DFT results

formula & space group & experiment & functional & cell volume per atom [Å3/atom] \\
\hline
Li4N2Zn & No. 166 & - & r2SCAN meta-GGA & 10 \\
N17Ti16 & No. 164 & - & r²SCAN+rVV10 & 9 \\
tungsten dioxide & No. 60 & WO2 (P21/c): volume 11.09 Å³/atom (diffraction) & r2SCAN meta-GGA & 11 \\
STa9 & No. 123 & - & r²SCAN+rVV10 & 18 \\
Al3SbTe3 & No. 33 & - & r²SCAN+rVV10 & 31 \\
C3Ca2 & No. 12 & - & r²SCAN+rVV10 & 14 \\
LaNO5Ta2 & No. 62 & - & HSE06 hybrid DFT & 13 \\
TiGaSb & P4/nmm & - & r2SCAN meta-GGA & 19 \\
KN4O8Ti8 & No. 164 & - & r2SCAN meta-GGA & 13 \\
B12C5MoNb3Ti7 & No. 160 & - & r2SCAN meta-GGA & 9 \\
G-phase Co16Sc6Si7 & - & - & r2SCAN meta-GGA & 13 \\
AsGeInO6 & No. 150 & - & r²SCAN+rVV10 & 10 \\
Ag15BCd8Ge7Se32Zn & No. 1 & - & GGA-PBEsol & 25 \\
Sc4Cu3Ag & Im-3m & - & r2SCAN meta-GGA & 18 \\
ScI & P4/nmm & - & r²SCAN+rVV10 & 29 \\
V6WRu & I4/mmm & - & r2SCAN meta-GGA & 13 \\
lutetium oxysulfide & No. 194 & - & r2SCAN meta-GGA & 15 \\
CaHg2Te4Zn & No. 121 & - & r²SCAN+rVV10 & 35 \\
GaGe2Lu3Mg2O12 & No. 142 & - & r2SCAN meta-GGA & 11 \\
InLiS5Zn3 & No. 1 & - & r2SCAN meta-GGA & 21 \\
AlGaTe2 & No. 36 & - & r²SCAN+rVV10 & 31 \\
Li3TaO4 & Pnma & Li3TaO4 (C2/c): volume 9.43 Å³/atom (293 K, diffraction) & r2SCAN meta-GGA & 12 \\
Ca3LaFe8As8 & P4/mmm & - & r2SCAN meta-GGA & 19 \\
Li3Cd28VSe32 & R3 & - & r²SCAN+rVV10 & 28 \\